Sn2SbI (P-6m2) | DFT-LDA (remark: without LO-TO splitting) | top zone-centre optical mode: 146 cm-1
CuHgO2 (P3m1) | MACE-MPA-0 (machine-learned potential) (remark: without LO-TO splitting) | top zone-centre optical mode: 470 cm-1
NaZn2Ge2 (I4/mmm), +2% [001] uniaxial strain | MACE-MPA-0 (machine-learned potential) (remark: without LO-TO splitting) | top zone-centre optical mode: 218 cm-1
rutile (TiO2), biaxially strained by -1.5% in the (100) plane | DFT-LDA (remark: without LO-TO splitting) | top zone-centre optical mode: 826 cm-1 [observed: unstrained TiO2 (rutile, P42/mnm): highest zone-centre phonon 826 cm⁻¹ (Raman-active B2g mode)]
WSe2, ultrathin sheet | DFT (PBEsol) (remark: without LO-TO splitting) | top zone-centre optical mode: 308 cm-1
tetragonal SrTiO3, -1% [001] uniaxial strain | r2SCAN meta-GGA (remark: without LO-TO splitting) | top zone-centre optical mode: 845 cm-1 [observed: unstrained SrTiO3 (cubic perovskite, Pm-3m): highest zone-centre phonon 546 cm⁻¹ (earlier experimental reports)]
Ti4C3N (Pm-3m) | DFT (PBE) (remark: without LO-TO splitting) | top zone-centre optical mode: 590 cm-1
ordered Mg0.5Zn0.5O (P4/mmm) | PET-OMat-S+D3(BJ) (machine-learned potential) (remark: without LO-TO splitting) | top zone-centre optical mode: 508 cm-1
SnSi3O8 (P3) | rigid-ion Morse (force field) (remark: without LO-TO splitting) | top zone-centre optical mode: 1082 cm-1
MgBeSe2 (P63mc) | PET-MAD-S 1.6 (machine-learned potential) (remark: without LO-TO splitting) | top zone-centre optical mode: 566 cm-1
ZrV4N5 (Immm) | PET-OMAD-S (machine-learned potential) (remark: without LO-TO splitting) | top zone-centre optical mode: 700 cm-1
Bi2Se2Te, ultrathin sheet, biaxially strained in plane by +1.6% | DFT (PBEsol) (remark: without LO-TO splitting) | top zone-centre optical mode: 168 cm-1
ordered RuGe0.25Si0.75 (R3) | DFT (PBEsol) (remark: without LO-TO splitting) | top zone-centre optical mode: 435 cm-1
ordered InTe0.5Se0.5 (P3m1) | MACE-MPA-0+D3(BJ) (machine-learned potential) (remark: without LO-TO splitting) | top zone-centre optical mode: 204 cm-1
Na4Zn4AsP3 (P-43m) | SevenNet-0 (machine-learned potential) (remark: without LO-TO splitting) | top zone-centre optical mode: 287 cm-1
V2Se5 (Pbam) | PET-OMat-S (machine-learned potential) (remark: without LO-TO splitting) | top zone-centre optical mode: 302 cm-1
AuCu2Sn3 (P-3m1) | PET-OMat-S (machine-learned potential) (remark: without LO-TO splitting) | top zone-centre optical mode: 213 cm-1
ordered BeS0.8Se0.2 (I-4m2) | PET-OMAD-S (machine-learned potential) (remark: without LO-TO splitting) | top zone-centre optical mode: 643 cm-1
ZnGeN2 (R-3m) | DFT (PBEsol) (remark: without LO-TO splitting) | top zone-centre optical mode: 626 cm-1 [observed: ZnGeN2 (Pna21): highest zone-centre phonon 785.9 cm⁻¹ (single crystal, polarized micro-Raman)]
Ca3AsSb (Pm-3m), +2.4% [110] uniaxial strain | PET-OMat-S (machine-learned potential) (remark: without LO-TO splitting) | top zone-centre optical mode: 304 cm-1
Hf2ZrSnO8 (Pmm2) | MACE-MPA-0 (machine-learned potential) (remark: without LO-TO splitting) | top zone-centre optical mode: 695 cm-1
gray Se | PBE+D3(BJ) (remark: doubtful: it relaxed to a cell whose proportions differ from the given one's by over 8%; without LO-TO splitting) | top zone-centre optical mode: 203 cm-1 [observed: highest zone-centre phonon 237 cm⁻¹ (Raman-active A1 mode)]
ordered CdSe0.5Te0.5 (R3m), biaxially strained by +1% in the (0001) plane | Stillinger-Weber (force field) (remark: without LO-TO splitting) | top zone-centre optical mode: 238 cm-1
KLiTa2O6 (Pmm2) | MACE-MPA-0 (machine-learned potential) (remark: without LO-TO splitting) | top zone-centre optical mode: 837 cm-1